With DFT (r2SCAN), we obtain for Cu8Al3 (C2/m, monoclinic) an energy of formation of -0.20 eV/atom.
Calculations on Nb2MnTe4 (C2/m, monoclinic) (120° spiral spin structure) with DFT (r2SCAN) yield a net moment of 0.00 μB/atom.
With DFT-PBEsol, we obtain for HgPbF6 (R-3) a volume of 16.7 Å³/atom.
Calculations on Cs3KRb2Te6 (Imm2, orthorhombic) with B1WC yield a theoretical band gap of 1.53 eV.
Calculations on GdInCl6 (C2/c, monoclinic) with HSE06+D3(BJ) yield a largest spin moment on one atom of 6.854 μB.
With HSE06+D3, we obtain for C14H10Br2 (P21/c, monoclinic) (pressurized to 1 GPa) a volume of 10.7 Å³/atom. Experimentally, C14H10Br2 (P21/c) at ambient pressure has a volume of 11.83 Å³/atom (293 K, diffraction).
With hybrid DFT (HSE06), we obtain for Heusler MnCo2Sn (uniaxially strained by +3% along [110]) (remark: doubtful: the cells may be in different spin or electronic states, so their differences needn't come from the stated change) a net moment of 1.56 μB/atom. As measured, unstrained MnCo2Sn (Fm-3m) has a saturation moment per atom of 1.27 μB.
With rev-vdW-DF2, we obtain for Zr3TiS8 (R-3m, rhombohedral) (pressurized to 3 GPa) a volume of 20.7 Å³/atom.
With DFT (r2SCAN), we obtain for CsAuF4 (P4/mmm, tetragonal) a density of 5.717 g/cm³, a mean distance to the nearest neighbour of 2.248 Å, a lattice constant a of 4.285 Å, a lattice constant c of 6.421 Å and a mean distance from the Au site to its 6 nearest neighbours of 2.087 Å.
With WC, we obtain for BaSrHg2Sb2 (P-3m1, trigonal) (pressurized to 6 GPa) a theoretical band gap of 0.00 eV.
Calculations on Ru2CoPt4Ti (P4/mmm) with HISS (remark: not the ground state; doubtful) yield a volume of 14.5 Å³/atom.
Calculations on Cd3ZnSe4 (R3m, rhombohedral) with PET-MAD-S 1.6 (machine-learned potential) yield a bulk modulus of 51 GPa.
Calculations on La2AsSe (C2/c, monoclinic) with DFT (r2SCAN) yield a theoretical band gap of 0.00 eV.
With PET-OMat-S (machine-learned potential), we obtain for IrPt4Ag3 (P3m1, trigonal) a volume of 16.1 Å³/atom.
Calculations on BaIn2O4 (P21/m, monoclinic) (biaxially strained by +1.6% in the (100) plane) with hybrid DFT (HSE06) yield a theoretical smallest direct gap of 3.637 eV. Measurements on unstrained BaIn2O4 (monoclinic, P21/c) find a band gap of 2.8 eV (powder, diffuse reflectance).
With DFT-PBEsol, we obtain for AcLaTl2Te3Se (C2/m, monoclinic) a mean electron mass of 0.66 m_e.